{"formula": "ordered W0.5Mo0.5S0.5Te1.5", "sg": "Cm", "case": "nanosheet, 1-layer slab", "xc": "HSE06@PBE", "calculated bandgap [eV]": 1.66}
{"formula": "(11-20)-oriented ordered In0.5Al0.5As0.5P0.5 surface", "sg": "P3m1", "case": "film 6.2 angstroms in thickness", "xc": "HSE06@PBE", "calculated bandgap [eV]": 1.81}
{"formula": "(11-20)-oriented PbSnSSe surface", "sg": "R3m", "case": "film 6.4 angstroms in thickness", "xc": "PBE", "calculated bandgap [eV]": 0.46}
{"formula": "ZnTeO4", "sg": "Pnma", "xc": "r2SCAN", "calculated bandgap [eV]": 1.54}
{"formula": "(010)-oriented ordered Ga0.25Al0.75N surface", "sg": "Cm", "case": "film 7.8 angstroms in thickness", "experimental value": "Ga0.25Al0.75N (alloy, P63mc): band gap = 5.2 eV (film, doped, 295 K, photoluminescence)", "xc": "LDA", "calculated bandgap [eV]": 2.48}
{"formula": "ordered W0.5Mo0.5O3", "sg": "Pmn21", "xc": "HSE06@PBE", "calculated bandgap [eV]": 3.00}
{"formula": "(11-20)-oriented O3-type sodium chromium disulfide surface", "sg": "R-3m", "case": "film 5.3 angstroms in thickness", "xc": "PBEsol", "calculated bandgap [eV]": 0.00}
{"formula": "(110)-oriented CoNi2Si6 surface", "sg": "Immm", "case": "film 6.2 angstroms in thickness", "xc": "LDA", "calculated bandgap [eV]": 0.00}
{"formula": "half-Heusler LuNiSb", "xc": "r2SCAN", "calculated bandgap [eV]": 0.30}
{"formula": "Ga2AlAs3", "sg": "Imm2", "xc": "PBE0@PBE", "calculated bandgap [eV]": 2.24}
{"formula": "cadmium selenide", "case": "(10-10)-oriented slab, with a thickness of about 8 Å", "xc": "HSE06", "calculated bandgap [eV]": 2.19}
{"formula": "2H-molybdenum ditelluride", "sg": "P63/mmc", "case": "nanosheet, N = 3 layers", "experimental value": "MoTe2 (P63/mmc): optical gap = 1.1 eV (monolayer, direct)", "xc": "HSE06@PBE", "calculated bandgap [eV]": 1.21}
{"formula": "Al2CS", "sg": "R-3m", "case": "(11-20) surface, 9.6 Å film", "xc": "PBE+D4", "calculated bandgap [eV]": 0.17}
{"formula": "(10-10)-oriented thallium bismuth telluride surface", "sg": "R-3m", "case": "film 4.0 angstroms in thickness", "xc": "HSE03", "calculated bandgap [eV]": 0.00}
{"formula": "ScAg", "case": "(110)-oriented slab, about 10 Å thick, with zinc in place of the outermost scandium", "xc": "RPBE", "calculated bandgap [eV]": 0.00}
{"formula": "ordered Zn0.5Cd0.5SnAsP", "sg": "P1", "xc": "WC", "remark": "doubtful: the gap is so narrow that the bands may be crossed or inverted", "calculated bandgap [eV]": 0.08}
{"formula": "zinc-blende GaP", "sg": "F-43m", "experimental value": "band gap = 2.3 eV (zinc-blende, indirect)", "xc": "r2SCAN", "calculated bandgap [eV]": 1.86}
{"formula": "(010)-oriented silver aluminum oxide surface", "sg": "Pna21", "case": "film 3.4 angstroms in thickness", "experimental value": "bulk AgAlO2 (Pna21): band gap = 2.8 eV (powder)", "xc": "RPBE", "calculated bandgap [eV]": 1.68}
{"formula": "β-Ga2O3", "sg": "C2/m", "case": "(100) surface, 12.1 Å film", "experimental value": "bulk Ga2O3 (β, C2/m): optical gap = 4.7 eV (single crystal, (100) face, UV transmission)", "xc": "PBE0@PBE", "calculated bandgap [eV]": 4.41}
{"formula": "ordered Si0.5Ge0.5C", "sg": "P31m", "xc": "HSE06@PBE", "calculated bandgap [eV]": 1.36}
{"formula": "(001)-oriented RuCoGeSi surface", "sg": "P21", "case": "film 9.4 angstroms in thickness", "xc": "LDA", "calculated bandgap [eV]": 0.00}
{"formula": "Ga2AlNP2", "sg": "Imm2", "case": "(100) surface, 3.6 Å film", "xc": "PBE", "calculated bandgap [eV]": 1.09}
{"formula": "Mo2SeS3", "sg": "Cm", "case": "sheet, 1 layer", "experimental value": "Mo2SeS3 (alloy, P63/mmc): optical gap = 1.79 eV (1 layer, photoluminescence)", "xc": "rev-vdW-DF2", "calculated bandgap [eV]": 1.71}
{"formula": "ordered In0.5Ga0.5Se0.5Te0.5", "sg": "Cm", "case": "nanosheet, 1-layer slab", "xc": "HSE06@PBE", "calculated bandgap [eV]": 1.96}
{"formula": "Si2GeN4", "sg": "P21/m", "xc": "LDA", "calculated bandgap [eV]": 3.64}
{"formula": "(001)-oriented BaSeS3 surface", "sg": "P21/m", "case": "film 20.4 angstroms in thickness", "xc": "PBE+D3(BJ)", "calculated bandgap [eV]": 0.92}
{"formula": "(11-20)-oriented Ru4Co3 surface", "sg": "R-3m", "case": "film 5.2 angstroms in thickness", "xc": "r2SCAN", "calculated bandgap [eV]": 0.00}
{"formula": "ordered InTe0.5Se0.5", "sg": "P3m1", "case": "nanosheet, N = 3 layers", "xc": "LDA", "calculated bandgap [eV]": 0.49}
{"formula": "ordered Rb0.5K0.5CuO2", "sg": "Amm2", "xc": "PBEsol", "remark": "doubtful", "calculated bandgap [eV]": 0.93}
{"formula": "β-gallium(II) sulfide", "sg": "P63/mmc", "case": "nanosheet, N = 2 layers", "experimental value": "GaS (hexagonal layered, P63/mmc): optical gap = 3.02 eV (few layers, film, 2 layers, UV-visible absorption spectroscopy)", "xc": "HSE06@PBE", "calculated bandgap [eV]": 2.79}
{"formula": "InTe", "case": "(110) film, about 11 Å thick", "xc": "PBEsol", "calculated bandgap [eV]": 0.00}
{"formula": "TiMo2SnS8", "sg": "C2/m", "xc": "LDA", "calculated bandgap [eV]": 0.00}